First-principles data

Ta2CS (R-3m), under biaxial strain of -3.6% in the (10-10) plane
functional: DFT-r2SCAN
volume: 13.3 Å³/atom

delta-HfN, at p = 1.5 GPa
functional: SCAN
volume: 11.3 Å³/atom
measured: HfN (Fm-3m) at ambient pressure: volume 11.53 Å³/atom (diffraction)